DFT-r2SCAN gives a (010)-oriented surface of CdTe (No. 61) (13.8 Å film) a computed Eg^dir of 1.849 eV. In experiments on bulk CdTe (F-43m), the band gap is 1.44 eV.

DFT-r2SCAN predicts that Ir on the Ti site in Ti₂Ag (No. 139) (1 in 18) (remark: doubtful: this method may have relaxed the cell to another structure than the given one) has a substitution energy E_sub of -0.59 eV.

LAK predicts that In₃AlGa₂As₃Sb₃ (No. 157) (remark: doubtful: the gap is so narrow that the bands may be inverted) has an electron effective mass of 0.03 m_e.

DFT-HSE06 predicts that the (11-20) surface of GaBNP (P3m1) (4.8 Å film) has a computed bandgap of 2.09 eV.

CHGNet 0.3.0 (machine-learned potential) predicts that Bi2O2S (Pnnm) has a mean atomic volume of 19.6 A^3/atom.

DFT-PBEsol gives Co on the Ni site in IrRhNi₂Al₄ (No. 123) (1 in 8) an average DOS within approximately ±0.4 eV of the Fermi level of 0.411 states/eV per atom.

r²SCAN+rVV10+SOC gives ZrTiCu₂Si₄ (No. 99) an average DOS within approximately ±0.4 eV of the Fermi level of 0.386 states/eV per atom.

PET-MAD-S 1.6 (machine-learned potential) predicts that CsCuF₃ (No. 140) has a minimum optical phonon frequency ω_min at the Γ point (imaginary modes negative) of 74.64 1/cm.

DFT-HSE06 predicts that Ga substituting for Zn (11-fold site) in Ir2AuZn4 (Cmmm) (1 in 16) has a substitution energy E_sub of -0.59 eV.

DFT-r2SCAN gives a (112̄0)-oriented surface of MgLaSc₂Pd₄ (No. 166) (4.6 Å film) a WF of 3.11 eV.

vdW-DF-cx gives a neutral Sb-site vacancy (9-fold site) in K₂NaInSb₂ (No. 64) (24-atom cell, from the pure elements) (remark: doubtful: it includes the strain energy of another functional's geometry) a defect formation energy of 2.00 eV.

r²SCAN+D3(BJ)-ATM gives Ge on the Ir site (site 1 of 2) in TaIr (No. 51) (1 in 12) a substitution energy E_sub of 1.18 eV.

WC predicts that Mn on the Ag site (2-fold site) in AgSbS₂ (No. 2) (1 in 8) has a net spin magnetization integrated over the cell of 4 μ_B and a largest on-site spin moment of 4.323 μ_B.

DFT-HSE06 predicts that Zn substituting for Pd in Pd2Cu2Sn (C2/m) (1 in 12) has a substitution energy E_sub of 0.59 eV.

rVV10 predicts that Cu₂TiTe₃ (No. 11) has a bulk modulus B0 of 29 GPa.

DFT-HSE06 gives MgAg₂GeSe₄ (No. 5) an absorption edge at α = 10 μm⁻¹ of 2.501 eV, a reflectivity at 589 nm of 24.58 %, a n(589 nm) of 2.941, an imaginary part of the refractive index at 589 nm of 0.258, a n(193 nm) of 2.502 and an imaginary part of the refractive index at 193 nm of 1.290.

vdW-DF-C09 predicts that Cu substituting for Zn in orthorhombic ZnSiN2 (Pna21) (1 in 8) has a net spin magnetization integrated over the cell of 1 μ_B and a largest on-site spin moment of 0.454 μ_B.

PET-OMAD-S (machine-learned potential) gives Nb₆SnWS₁₆ (No. 6) (remark: doubtful: it includes the strain energy of another functional's geometry) a heat of formation of -0.91 eV per atom.

PBEsol+DMFT predicts that a (100)-oriented surface of SrMnIrP₂ (No. 119) (7.9 Å film) has a largest persistent d-electron local moment in the paramagnet of 2.797 μ_B and a largest instantaneous d-shell magnetic moment of 3.073 μ_B.

HSE12s predicts that a (010)-oriented surface of AuZn₅ (No. 11) (4.0 Å film) (remark: doubtful: it includes the strain energy of another functional's geometry) has a specific surface energy of 0.94 J/m².

HSEsol predicts that KNa₂YBrCl₅ (No. 1) (remark: doubtful: it includes the strain energy of another functional's geometry) has a formation energy referenced to the R3 phases of KNa₂YCl₆ and KNa₂YBr₆ of -0.907 meV atom⁻¹.

DFT-HSE06 predicts that RuRhCoAl3 (P3m1) has an average DOS within approximately ±0.2 eV of the Fermi level of 0.179 states/eV per atom.

TM predicts that a (100)-oriented surface of MgHg₂Te₃ (No. 36) (6.9 Å film) has a VBM depth below vacuum of 5.57 eV.

DFT-r2SCAN gives Y₄Ag₄Se₃STe₄ (No. 8) an electron effective mass of 0.58 m_e.

DFT-r2SCAN predicts that Cs₂PbCl₂IBr (No. 42) has a formation energy referenced to the I4/mmm phases of Cs₂PbCl₂Br₂ and Cs₂PbCl₂I₂ of 2.388 meV atom⁻¹.

DFT-r2SCAN gives Sc₄Ni₄GaSi₃ (No. 10) an average DOS within approximately ±0.4 eV of the Fermi level of 0.640 states/eV per atom and a formation energy referenced to the Imma phases of ScNiGa and ScNiSi of 4.071 meV atom⁻¹.

DFT-HSE06 predicts that a (112̄0)-oriented surface of LaAgSeTe (No. 166) (9.5 Å film) has a computed Eg^dir of 2.369 eV.

DFT-r2SCAN gives a (001)-oriented surface of Sc₃BiTe₂ (No. 139) (8.8 Å film) a mean nearest-neighbour (NN) spacing of 2.885 angstrom, a slab thickness between the outermost nuclei of 6.329 angstrom and a shortest interatomic distance d_min of 2.790 angstrom.

rVV10 gives a neutral Mo vacancy (site 3 of 3) in Mo3SnS6Se2 (P3m1) (36-atom cell, from the pure elements) a defect formation energy of 4.90 eV.

DFT-HSE06 predicts that a (110)-oriented surface of MgHfPtZn (No. 216) (4.5 Å film) (remark: doubtful: it includes the strain energy of another functional's geometry) has a specific surface energy of 1.44 J/m².

r²SCAN+rVV10 predicts that Ni5AsTe2 (I4/mmm) has a heat of formation of -0.19 eV per atom.

DFT-r2SCAN gives a (112̄0)-oriented surface of YPtP (No. 187) (12.2 Å film) a mean nearest-neighbour (NN) spacing of 2.543 angstrom, a slab thickness between the outermost nuclei of 10.44 angstrom and a shortest interatomic distance d_min of 2.329 angstrom.